| formula | symmetry | system | expt. | method | result |
|---|---|---|---|---|---|
| AlHg₂CuS₄ | I4̄ | - | - | DFT (r2SCAN) | electronic permittivity by r2SCAN 8.45 |
| cubic Laves phase Co₂Zr | - | (111) surface | - | DFT (r2SCAN) | surface energy 2.4 J/m2 |
| antiperovskite InNd₃N | - | - | - | DFT (r2SCAN) | formation energy -1.0 eV/atom |
| BePd₂Li | Fm3̄m | - | - | DFT (r2SCAN) | shear modulus 65 GPa; Young's modulus 169 GPa |
| Ca3AuN | Pm-3m | - | - | r2SCAN, harmonic | lowest optical phonon at Γ (negative if imaginary) by r2SCAN 70 cm⁻¹; highest phonon at Γ without the LO shift by r2SCAN 330 cm⁻¹; lowest phonon among the waves that double the cell (negative if imaginary) by r2SCAN -35 cm⁻¹; most imaginary phonon (negative, or 0 if there is none) by r2SCAN -35 cm⁻¹; top of the phonon spectrum by r2SCAN 417 cm⁻¹ |
| Rh₃HoAs₂ | C2/m | (101) surface | - | DFT (r2SCAN) | surface energy 1.5 J/m2 |
| GaPd₂Sm | Pnma | - | - | DFT (r2SCAN) | bulk modulus 114 GPa |
| V₅As₃ | Pnma | - | - | r2SCAN+rVV10 | shear modulus 69 GPa; Young's modulus 167 GPa |
| Pd₈Ge₂Sb | C2/m | - | - | DFT (r2SCAN) | formation energy -0.4 eV/atom |
| Rh₃RuYGe₆ | Cmm2 | spin-paired calculation | - | DFT (r2SCAN) | density 8.11 g/cm³; cohesive energy 5.14 eV/atom; states at Fermi level 0.165 per eV per atom |
| Cd₄GeS₆ | Cc | - | band gap 2.49 eV (single crystal, direct, photocurrent quantum yield spectra), density 4.57 g/cm³ (monoclinic) | HSEsol | calculated least direct gap 2.37 eV; calculated band gap with spin-orbit coupling 2.36 eV; density 4.68 g/cm³; energy above competing phases 6 meV/atom |
| GaTi₄C₃ MAX phase | - | - | - | DFT (r2SCAN) | shear modulus 149 GPa; Young's modulus 353 GPa |
| LaBN₂ | P1̄ | - | volume 12.64 Å³/atom (diffraction) | DFT (r2SCAN) | volume 13 Å³/atom |
| Zr5Ti7O24 | Pc | (011) surface | - | DFT (r2SCAN) | surface energy 1.5 J/m2 |
| Zn₃Cs₂S₄ | Ibam | - | - | the study of doping limits (r2SCAN, against HSE06's band edges) | n-type doping limit below the conduction-band bottom 0.87 eV; p-type doping limit above the valence-band top 0.62 eV |
| Co₄TiGe₃ | P4/mmm | (100) surface | - | DFT (r2SCAN) | surface energy 1.2 J/m2 |